Computed values

| crystal | symmetry | case | theory | remark | result | measured |
|---|---|---|---|---|---|---|
| InGa2N3 | R3 | - | PET-OMAD-S (machine-learned potential) | - | average volume per atom 12.7 Å³ per atom | - |
| KTlCr2F6 | Fm-3m | +3% biaxial strain parallel to (001) | DFT (LDA) | - | largest single-site spin moment (m_max) 3.122 μ_B | - |
| GaAl4As5 | I-4 | - | PET-OMAD-S+D3(BJ) (machine-learned potential) | - | lowest zone-center optical phonon frequency (negative if imaginary) 92.03 1/cm | - |
| ScYO3 | R3c | - | PBE0 | - | theoretical electronic band gap 6.98 eV | ScYO3 (phase not stated): band gap 5.8 eV (film, co-sputtered on Ge) |
| TiSiO4 | P-42_1m | - | GW (G₀W₀@PBE) | - | theoretical electronic band gap 3.35 eV | - |
| NiO | Fm-3m | -1.5% biaxial strain in the (001) plane | DFT (LDA) | not the ground state | N(E) within ~0.2 eV of EF 0.944 states/eV per atom; mean carrier speed at the Fermi energy 4.119 10⁵ m/s; largest single-site spin moment (m_max) 0.000 μ_B | unstrained NiO (rock salt, Fm-3m): ordered moment 2 μB (for Ni) |
| Hg6S2SeTe3 | Cm | -1% biaxial strain parallel to (001) | DFT (LDA) | - | average volume per atom 29.3 Å³ per atom | - |
| WMo3O12 | Pm | -2.4% biaxial strain parallel to (001) | r²SCAN+rVV10 | without LO-TO splitting | highest-frequency Γ mode without LO–TO splitting 1070 1/cm | - |
| HfW2TiSi4 | Pm | - | DFT-PBEsol | - | E_f -0.46 eV/atom | - |
| ZrSiO4 | P-4m2 | - | GW (G₀W₀@PBE) | - | theoretical minimum direct energy gap 3.886 eV | - |
| γ-P3N5 | - | -2.4% biaxial strain parallel to (001) | DFT-PBEsol | - | theoretical electronic band gap 2.48 eV | P3N5 (amorphous): optical gap 5.1 eV (film, approximate value) |
| SrPbTi2O6 | Pmm2 | -2.25% biaxial strain in the (010) plane | CHGNet 0.3.0 (machine-learned potential) | - | average volume per atom 12.6 Å³ per atom | - |
| Fe4CoNi3 | I4/mmm | under uniaxial strain of +1.5% in the [001] direction | MEAM (force field) | - | energy difference ΔE with respect to the unstrained lattice 1.596 meV per atom; uniaxial stress (tension positive) 3.011 GPa | - |
| MnGaGe | P4/nmm | +1% biaxial strain parallel to (100) | DFT (LDA) | - | N(E) within ~0.2 eV of EF 0.464 states/eV per atom; spin polarization near the Fermi level 31.26 %; largest single-site spin moment (m_max) 2.527 μ_B | unstrained MnGaGe (Cu2Sb type, P4/nmm): ordered moment 1.66 μB (for Mn, M(I) site) |
| In2Al5As7 | I-4m2 | +1.5% biaxial strain in the (110) plane | PET-MAD-S 1.6 (machine-learned potential) | - | energy difference ΔE with respect to the unstrained lattice 2.973 meV per atom; average in-plane normal stress (+ tensile, − compressive) 1.327 GPa | - |
| HfSiC2 | P-4m2 | - | PET-OMat-S (machine-learned potential) | - | E_f -0.02 eV/atom | - |
| PtTe | P6_3/mmc | under 1 GPa | DFT-PBEsol | - | lattice constant a 4.212 Å; unit cell dimension c 5.522 Å; D_calc 12.63 g/cc; average nearest-neighbor distance 2.779 Å; average nearest-neighbor distance at the 8-coordinate Pt site 2.788 Å | PtTe (NiAs type (B8), P63/mmc) at ambient pressure: a = 4.14, c = 5.46 Å |
| LaGa2 | P6/mmm | - | DFT-PBEsol | without LO-TO splitting | highest-frequency Γ mode without LO–TO splitting 247 1/cm | - |
| Ge4Si | Imma | -2% biaxial strain parallel to (010) | DFT-PBEsol | - | energy difference ΔE with respect to the unstrained lattice 9.660 meV per atom; average in-plane normal stress (+ tensile, − compressive) -3.552 GPa | - |
| Sr2NI | R-3m | - | DFT-PBE | - | average volume per atom 27.5 Å³ per atom | volume 26.69 Å³/atom (150 K, diffraction) |
| YRu3Al2 | P6/mmm | - | DFT-PBEsol | - | average volume per atom 16.6 Å³ per atom | - |
| Br2Cl3F3 | Cm | under uniaxial strain of -1.2% in the [010] direction | PET-MAD-S 1.6+D3(BJ) (machine-learned potential) | - | energy difference ΔE with respect to the unstrained lattice 0.181 meV per atom; uniaxial stress (tension positive) -0.233 GPa | - |
| Ba | I4/mmm | - | DFT-PBEsol | - | product of resistivity and electron mean free path along the c direction 22.78 10⁻¹⁶ Ω m²; total energy with respect to the body-centered cubic phase -1.00 meV per atom | - |
| β-Sn3N4 | P6_3/m | - | SevenNet-l3i5 (machine-learned potential) | without LO-TO splitting | highest-frequency Γ mode without LO–TO splitting 709 1/cm | - |
| Al2NP | R3m | +2.25% shear strain between [0001] and [1-100] | PBE+D3(BJ) | - | lowest zone-center optical phonon frequency (negative if imaginary) 147.0 1/cm | - |
| In3Ga2P2As3 | R3m | +0.5% biaxial strain parallel to (0001) | r²SCAN+rVV10 | - | energy difference ΔE with respect to the unstrained lattice 0.541 meV per atom; average in-plane normal stress (+ tensile, − compressive) 0.697 GPa | - |
| HfSnO4 | P-4m2 | - | DFT-r2SCAN | - | theoretical electronic band gap 2.57 eV | - |
| Li2TaNbO6 | C2 | -1% uniaxial strain along [010] | DFT-PBE | - | effective mass of electrons 1.60 m_0 | - |
| NaLaPt10 | P6/mmm | - | SCAN | - | N(E) within ~0.4 eV of EF 0.596 states/eV per atom | - |
| cubic SbRb3 | Fm-3m | - | PBE+D3(BJ) | - | harmonic average of the effective mass of holes over crystal directions 0.844 m_0 | - |
| TiGeO4 | F-43m | under 1.5 GPa | BLYP | - | theoretical minimum direct energy gap 4.114 eV | - |
| Si2CGe | P-4m2 | - | DFT-PBEsol | - | N(E) within ~0.2 eV of EF 0.222 states/eV per atom; mean carrier speed at the Fermi energy 5.205 10⁵ m/s | - |